Calculated properties

1. Ta4NbC4 (I4/m), dilute Rh solute: r²SCAN rhodium heat of solution 0.80 eV, enthalpy of solution of Rh at saturation 1.44 eV, relaxation volume of the Rh solute -0.6 Å³
2. Ag2MgSe4Si (I-42m, #121): HSE06 calculated minimum vertical gap between the valence and conduction bands 1.86 eV, calculated Eg^SOC 1.78 eV
3. Ga2TiZn (P4/mmm, #123): RPA on RPBE's orbitals, for r²SCAN+rVV10's lowest face E_surf (RPA) 1.39 J m-2
4. NiScSi(101) slab (Pnma, #62): r²SCAN non-dissociative H2S adsorption energy with the r2SCAN functional -0.84 eV
5. B2Ir2Mg (Fddd, #70): r²SCAN calculated density 10.44 g/cm³, energy above the convex hull of competing phases -11 meV/atom, atomisation energy per atom 6.16 eV/atom, DOS(EF) 0.08 per eV per atom
6. AlCu3S4 (I-42m, #121): HSE06 calculated band gap 0.00 eV
7. O16Pb15Sn (Cm, #8): HSE06+D3 magnetic moment 0.00 μB/atom
8. B6GdNi12(02-21) slab (R-3m, #166): RPBE RPBE-calculated hydrogen adsorption energy ΔE_H* -0.60 eV, RPBE-calculated oxygen adsorption energy ΔE_O* -0.98 eV, difference in energy of adsorption (H minus O) at the GGA-RPBE level 0.38 eV
9. alpha-Ga2O3 (R-3c): B3LYP calculated minimum vertical gap between the valence and conduction bands 4.85 eV, calculated Eg^SOC 4.62 eV, calculated density 6.30 g/cm³, energy above the convex hull of competing phases 61 meV/atom [lab value: smallest direct gap 5.3 eV (α (corundum)), band gap 5.1 eV (α, corundum), density 6.44 g/cm³ (corundum, calculated from unit cell)]
10. ordered Mg0.2Zn0.8O(11-20) slab (P3m1, #156): r²SCAN E_surf 1.24 J m-2
11. Cu2ZnSiSe4 (Pmn21): HSE06 calculated band gap 1.72 eV [lab value: band gap 2.2 eV (wurtz-stannite, indirect, E parallel to c, extrapolated to 0 K)]
12. Mg2NbN3 (Cmc21): HSE06 calculated minimum vertical gap between the valence and conduction bands 3.96 eV, calculated Eg^SOC 3.79 eV
13. GaLiN2Sr (C2/m, #12): an estimate of Ce³⁺'s light (PBEsol ΔSCF and a learned potential's force constants) estimated Ce³⁺ Stokes shift 0.21 eV, est. emission FWHM per band (Ce³⁺ doublet, 300 K) 187 meV
14. AlCuGeTe4 (I-4, #82): HSE06 calculated minimum vertical gap between the valence and conduction bands 1.32 eV, calculated Eg^SOC 0.52 eV
15. Cr2TeO6 (P42/mnm): HSE06 (on a learned potential's structures, which DFT didn't relax again where its forces were small, with any size correction from that potential's own relaxations, and in HSE06's lattice) HSE06 diffusion barrier for interstitial copper along the most favourable path 1.202 eV
16. Zn3Zr4 (P6/mmm, #191): r²SCAN largest site-resolved magnetic moment 0.18 μB, magnetization 0.00 T, magnitude of the spin polarization at the Fermi level 0.00 %, energetic preference for ferromagnetism over the lowest-lying alternative ordering -5 meV per magnetic atom